Calculated properties

Within PET-OMAD-S+D3(BJ) (machine-learned potential), BiSbSeTe2 (space group R3m, #160) (remark: without LO-TO splitting) is found to have a highest-frequency Γ mode without LO–TO splitting of 170 cm^-1.

a (100)-oriented CoFe surface (space group C2/m, #12) (16.9 Å thick film) was studied in DFT-PBE, where its electronic DOS in a window of about ±0.2 eV centered on the Fermi energy equals 0.884 states/eV per atom, its spin polarization near the Fermi level equals -66.67 % and its max. atomic spin moment ms equals 2.906 μ_B.

The point defect As_S (next to 1 Cd and 3 Zn) in Cd4Zn2S3Se3 (space group P3m1, #156) (1/9 substitution) was studied in DFT-PBEsol (remark: doubtful: the moment doesn't fit the electron count, so bands are partly filled on this k-mesh), where its net spin magnetization integrated over the cell equals 0.556 μ_B and its max. atomic spin moment ms equals 0.111 μ_B.

a (001)-oriented NiWO4 surface (space group P2/c, #13) (7.4 Å thick film) was studied in DFT-PBE, where its mean NN distance equals 1.860 angstrom, its distance between the top and bottom atomic planes of the slab equals 6.733 angstrom and its separation of the closest pair of atoms equals 1.785 angstrom.

Within DFT-r2SCAN, a (11-20)-oriented CdHgZnSe3 surface (space group P3m1, #156) (10.5 Å thick film) is found to have an ionisation energy of 5.77 eV.

Zn10S6Te3Se (space group P1) was studied in DFT-r2SCAN (remark: doubtful: it includes the strain energy of another functional's geometry), where its formation energy referenced to the C2 phases of Zn5S3Se2 and Zn5S3Te2 equals 3.665 meV/atom.

Within DFT-PBE, Ge substituting for Ga (site 5 of 6) in Ga3As2Bi (space group P1) (1 in 12) is found to have a unit cell dimension a of 4.251 angstrom, a lattice parameter b of 7.392 angstrom, a unit-cell parameter c of 11.21 angstrom, an average nearest-neighbor distance at the 4-coordinate dopant site of 2.669 angstrom and a change in cell volume per atom of 1.048 %.

Within vdW-DF-cx, a (10-10)-oriented Ti2VCN2 surface (space group P-3m1, #164) (7.8 Å thick film) (remark: doubtful) is found to have a work function of 3.67 eV.

ScAlP2 (space group P3m1) was studied in PET-OMat-S+D3(BJ) (machine-learned potential), where its elastic stiffness coefficient c44 equals 5.87 GPa and its Poisson's ratio (Voigt–Reuss–Hill average) equals 0.419.

a (0001)-oriented beta-Ge3N4 surface (space group P63/m, #176) (7.7 Å thick film) was studied in DFT-PBEsol, where its γ_surf equals 2.17 J m⁻².

Within PBE+D3(BJ), a freestanding sheet of Sn4Se5S3 (space group Cm, #8) (layer count 2) (remark: doubtful) is found to have an electron effective mass of 0.34 m₀.

A freestanding sheet of WS2 (space group P63/mmc, #194) (1 monolayer) was studied in DFT-HSE06, where its calculated lowest direct band-gap energy E_dir equals 2.424 eV. As measured, bulk WS2 (P63/mmc) has a smallest direct gap of 1.98 eV (300 K, A exciton transition energy, exciton binding not added).

a (010)-oriented Ti2SiGe surface (space group C2/m, #12) (7.3 Å thick film) was studied in PW91 (remark: doubtful: it includes the strain energy of another functional's geometry), where its γ_surf equals 1.57 J m⁻².

The (110) surface of CsCl-type RbI (space group Pm-3m) (9.2 Å film) was studied in DFT-HSE06, where its calculated lowest direct band-gap energy E_dir equals 4.098 eV. In the lab, bulk RbI (rocksalt, Fm-3m) shows a band gap of 6.1 eV.

The (001) surface of TiO2-II (space group Pbcn) (4.9 Å film) was studied in Buckingham (force field), where its γ_surf equals 1.77 J m⁻². Experimentally, TiO2 (rutile, P42/mnm) has a mean surface energy of 2.2 J/m² (surface enthalpy).

a (110)-oriented MnZn surface (space group Pm-3m, #221) (6.2 Å thick film) was studied in WC, where its work function equals 4.74 eV.

Within DFT-PBEsol, Zn4TeS2Se (space group Pm, #6) (remark: doubtful) is found to have a static εr of 10.6.

Within DFT-r2SCAN, a (110)-oriented ScAlN2 surface (space group P4/mmm, #123) (8.6 Å thick film) is found to have a γ_surf of 1.12 J m⁻².

Within DFT (LDA), Hf2Ti2NbN5 (space group Imm2, #44) is found to have an electronic DOS in a window of about ±0.4 eV centered on the Fermi energy of 0.424 states/eV per atom.

Within DFT-r2SCAN, the point defect Si_P (4-fold site) in γ-P3N5 (1/12 substitution) is found to have a unit cell dimension a of 2.624 angstrom, a lattice parameter b of 12.90 angstrom, a unit-cell parameter c of 4.440 angstrom, an average nearest-neighbor distance at the 4-coordinate dopant site of 1.694 angstrom and a change in cell volume per atom of 0.960 %.

Within DFT-r2SCAN, Fe3Ni2 (space group R-3m) is found to have an electronic DOS in a window of about ±0.2 eV centered on the Fermi energy of 0.908 states/eV per atom, a spin polarization near the Fermi level of -69.82 % and a max. atomic spin moment ms of 2.902 μ_B. As measured, Fe0.6Ni0.4 (alloy, Fm-3m) has an ordered moment of 2.44 μB (polycrystal, for Fe, 298 K, disordered, neutron scattering).

a (0001)-oriented Te-I surface (6.0 Å thick film) was studied in DFT-r2SCAN, where its calculated bandgap equals 0.64 eV. Experiment gives bulk Te (P3121) a band gap of 0.33 eV (298 K).

Within DFT-PBE, VMoCo2Si2 (space group P-4m2, #115) is found to have a crystal density of 6.468 g/cc, a mean NN distance of 2.370 angstrom, an average distance between V and its 4 nearest neighbours of 2.362 angstrom and an average distance between Mo and its 4 nearest neighbours of 2.386 angstrom.

Within revPBE, BaSrF4 (space group R-3m, #166) is found to have an electron effective mass of 0.51 m₀.

a (100)-oriented RuNbO4 surface (space group Cmmm, #65) (9.7 Å thick film) was studied in DFT-PBEsol, where its mean NN distance equals 1.943 angstrom, its distance between the top and bottom atomic planes of the slab equals 8.895 angstrom and its separation of the closest pair of atoms equals 1.835 angstrom.

Within PET-OMAD-S (machine-learned potential), a (110)-oriented HfSnS4 surface (space group Imma, #74) (5.1 Å thick film) is found to have a γ_surf of 0.44 J m⁻².

Within DFT-PBEsol, Pd substituting for Pt (next to 3 Co, 3 Ir and 6 Pt) in IrCo2Pt3 (space group P-3m1) (16.7% Pd) is found to have an electronic DOS in a window of about ±0.4 eV centered on the Fermi energy of 1.234 states/eV per atom, a spin polarization near the Fermi level of -34.43 %, a net spin magnetization integrated over the cell of 8.389 μ_B and a max. atomic spin moment ms of 1.880 μ_B.

The point defect S_i[0] in beta-NaS (Na-rich chemical potentials, 32 atoms per supercell, biaxial ε∥ = +1% in (0001)) was studied in MACE-MPA-0 (machine-learned potential), where its formation energy equals 2.44 eV.

Within MS2, the point defect Hf_Sc (site 1 of 2) in Sc2TaNbO8 (space group P2, #3) (1/4 substitution) is found to have a net spin magnetization integrated over the cell of 1 μ_B and a max. atomic spin moment ms of 0.344 μ_B.

Within revPBE, a (100)-oriented slab of SiO2 (approx. thickness 10 Å, Se instead of the outermost O) is found to have a work function of 3.52 eV.

Al5InAs2P4 (space group P1, #1) was studied in DFT-PBE (remark: doubtful), where its electron effective mass equals 0.32 m₀.

Within DFT-PBEsol, Si substituting for B in MgB2SnO6 (space group R-3) (25% Si) is found to have a calculated largest eigenvalue gap in the neighborhood of the Fermi level of 2.028 eV and a calculated energy gap between occupied and unoccupied states of 0.000 eV.